Nb2WTe6 (C2/m) by rev-vdW-DF2 -> average volume per atom 26.4 Å³/atom
Li10Zn4O9 (P42/nmc), +1.5% biaxial strain in the (001) plane by rigid-ion Morse (force field) -> average volume per atom 9.7 Å³/atom
ordered TiSi0.5Ge0.5 (Pmc21) by DFT (r2SCAN) -> average volume per atom 15.3 Å³/atom
C6H6O4 (P21), at 2 GPa by rVV10 -> average volume per atom 8.3 Å³/atom; vs experiment: C6H6O4 (P21) at ambient pressure: volume = 9.73 Å³/atom (173 K, diffraction)
Pt5Pd (P4/mmm) by r2SCAN+rVV10 -> average volume per atom 15.0 Å³/atom
Nb9AsO25 (P4/n), -1.5% uniaxial strain along [110] by hybrid DFT (HSE06) -> average volume per atom 13.3 Å³/atom
MoCl6 (P-31m), at a pressure of 0.5 GPa by PET-OMat-S+D3(BJ) (machine-learned potential) -> average volume per atom 24.1 Å³/atom
Ba3Sr3Ir3Al2Ga (Cm), uniaxial [010] strain of -1.6% by hybrid DFT (HSE06) -> average volume per atom 34.9 Å³/atom
ordered Si2.5Ge1.5C (Cm), at a pressure of 12 GPa by GFN1-xTB (tight binding) -> average volume per atom 16.2 Å³/atom
Cr4Ru (I4/m), biaxial ε∥ = -3%, (100) plane by DFT (r2SCAN) -> average volume per atom 11.4 Å³/atom
Cu2HgGeSeS2Te (Cm) by hybrid DFT (HSE06) -> average volume per atom 23.1 Å³/atom
A15 Ta3Au (Pm-3n), -1.2% uniaxial strain along [110] by DFT (r2SCAN) -> average volume per atom 17.7 Å³/atom; vs experiment: unstrained Ta3Au (Pm-3n): volume = 17.78 Å³/atom (diffraction)